DFT results

Q: What does r2SCAN+rVV10 give for the Au₂TlBi₂ (201̄) surface (space group C2/m)?
A: The surface energy is 0.44 J/m^2.

Task: estimate the r2SCAN+rVV10 result for CdAlSbTe (space group R3m).
Answer: formation energy -0.36 eV atom⁻¹

Task: estimate the r2SCANh result for Cu₇InCr₈O₃₂ (space group P1̄).
Answer: formation energy -1.41 eV atom⁻¹

Task: estimate the r²SCAN result for the Sr₂InGe₃ (101̄2) surface (space group P3m1) (remark: perhaps lowered by a distortion).
Answer: surface energy 0.51 J/m^2

Task: estimate the r²SCAN result for Sc₂ZrN₃ (space group Immm).
Answer: shear modulus of elasticity 176 GPa and elastic modulus 421 GPa

Q: What does r²SCAN give for Sc₃Ir₂Ge₃ (space group Cmcm)?
A: The average volume per atom is 17.7 Å3/atom.

Task: estimate the QSGW with the vertex result for chalcopyrite MgSiAs2 (space group I-42d).
Answer: E_g (QSGW with vertex corrections) 2.24 eV and E_g^dir (QSGW + vertex) 2.24 eV
Measurements on MgSiAs2 (I-42d) find a band gap of 1.83 eV.

Q: What does r2SCANh give for PbZn₁₅Ge₁₆O₄₈ (space group R3)?
A: The average volume per atom is 10.0 Å3/atom.